Simulation summary

Compound  Space group  Case  observed  Method  Remark  Result
lutetia  R-3, rhombohedral  -  Lu2O3 (Mn2O3 type, Ia-3): bulk modulus = 139.74 GPa (polycrystal, 293 K, adiabatic, 96% dense, resonance)  CHGNet 0.3.0 (machine-learned potential)  -  bulk modulus B 119 GPa
SnTiS2Se2  -  2D slab  -  DFT (LDA)  -  formation energy per atom -0.7 eV per atom
ReW3S2Se6  Pm, monoclinic  -  -  GFN1-xTB (tight binding)  -  bulk modulus B 53 GPa
aluminium chloride  -  2D slab, isotropic in-plane strain of +2%  -  DFT (r2SCAN)  -  ΔE vs. the undeformed cell 3.510 meV atom⁻¹; mean normal membrane stress (tension positive) 1.119 N/m
SnTiCa2O6  Pmm2, orthorhombic  -  -  MACE-MPA-0 (machine-learned potential)  -  lowest ω_opt(Γ) (< 0 if imaginary) 54.97 cm⁻¹
BiSbTe4  P-6m2, hexagonal  -  -  DFT (PBEsol)  -  D(E) averaged from about 0.2 eV below to about 0.2 eV above EF 0.715 states/eV per atom
NaBaZrBiO6  F-43m  +1.2% biaxial strain in the (001) plane  -  DFT (PBE)  -  ΔE vs. the undeformed cell 3.678 meV atom⁻¹; mean biaxial stress (tension positive) 3.441 GPa
GeS  -  sheet  -  DFT (PBEsol)  -  ionization energy 4.6 eV
ScN  P63/mmc  -0.75% biaxial strain in the (0001) plane  unstrained ScN (Fm-3m): band gap = 0.9 eV  PBE0  -  theoretical bandgap 2.1 eV
TiNa2O3  C2/c, monoclinic  under uniaxial strain of +0.5% in the [001] direction  -  DFT (PBEsol)  -  theoretical bandgap 3.4 eV
Ga2InN3  Cm, monoclinic  -  -  PET-MAD-S 1.6+D3(BJ) (machine-learned potential)  -  volume 13 Å^3/atom
delta-Ga3Ni5  -  under uniaxial strain of -2% in the [001] direction  -  DFT (PBEsol)  -  D(E) averaged from about 0.2 eV below to about 0.2 eV above EF 0.435 states/eV per atom; ΔE vs. the undeformed cell 2.021 meV atom⁻¹; σ (uniaxial, tension positive) -2.937 GPa
layered hexagonal aluminum nitride  P6_3/mmc, hexagonal  [0001] axis strained by +2.4%, remaining dimensions unchanged  unstrained AlN (P63mc): electronic permittivity = 4.6, refractive index = 2.11 (at 1550 nm, 300 K)  DFT (PBE)  -  mean high-frequency relative permittivity 4.733; polarization-averaged long-wavelength refractive index 2.176; Δn (ne − no) 0.145
anatase-type zirconium dioxide  -  -  ZrO2 (monoclinic, P21/c): shear modulus = 96 GPa (polycrystal, 298 K); ZrO2 (phase not stated): Young's modulus = 210 GPa (ceramic), Poisson's ratio = 0.31 (298 K), longitudinal speed of sound = 7020 m/s, or 7.02 km/s (ceramic, sample density 5.70 g/cm3), transverse speed of sound = 3660 m/s (ceramic, sample density 5.70 g/cm3)  SevenNet-l3i5 (machine-learned potential)  -  G_VRH 36.77 GPa; E_VRH 103.1 GPa; E − E(P21/c) 14.88 meV atom⁻¹; Poisson's ratio (Hill) 0.402; longitudinal wave velocity of the polycrystalline aggregate 6.984 km/s; vt (polycrystal) 2.831 km/s
GeSe  -  sheet, +0.5% biaxial strain in its plane  -  PBE+D3  -  ΔE vs. the undeformed cell 0.364 meV atom⁻¹; mean normal membrane stress (tension positive) 0.201 N/m
CaIn2Si2  P4mm  -  -  TPSS  -  theoretical bandgap 0.0 eV
chromium germanium telluride  -  2D slab, isotropic in-plane strain of -1.2%  -  DFT (r2SCAN)  -  E_vac − E_CBM 4.5 eV
B2 ruthenium monosilicide  -  -  -  RPBE  -  D(E) averaged from about 0.2 eV below to about 0.2 eV above EF 0.129 states/eV per atom; G_VRH 102.7 GPa; E_VRH 270.9 GPa; C11 483.3 GPa; C12 131.4 GPa; C44 70.52 GPa
tin dioxide  P3_121, trigonal  -  SnO2 (P42/mnm): volume = 11.91 Å³/atom (diffraction)  PBE+D3  -  volume 17 Å^3/atom
LaLuPCl  R3m, rhombohedral  in the LuYPCl lattice  -  LAK  -  theoretical bandgap 0.0 eV
Al3In2BN6  Cm, monoclinic  -  -  DFT (PBEsol)  doubtful  hole effective mass mh* harmonically averaged over directions 0.657 mₑ
titanium ditelluride  -  2D slab  -  DFT (r2SCAN)  -  D(E) averaged from about 0.2 eV below to about 0.2 eV above EF 0.376 states/eV per atom
titanium dioxide  Fd-3m, cubic  -  TiO2 (phase not stated): refractive index = 2.584 (single crystal), size of the birefringence = 0.287 (single crystal); TiO2 (rutile, P42/mnm): electronic permittivity = 7.37 (weighted mean over directions)  r2SCAN+D3(BJ)-ATM  -  mean high-frequency relative permittivity 2.983; polarization-averaged long-wavelength refractive index 1.727; Δn (ne − no) 0.000
Sn2SeTe  -  sheet, +1% biaxial strain in its plane  -  DFT (PBEsol)  -  E_vac − E_CBM 3.6 eV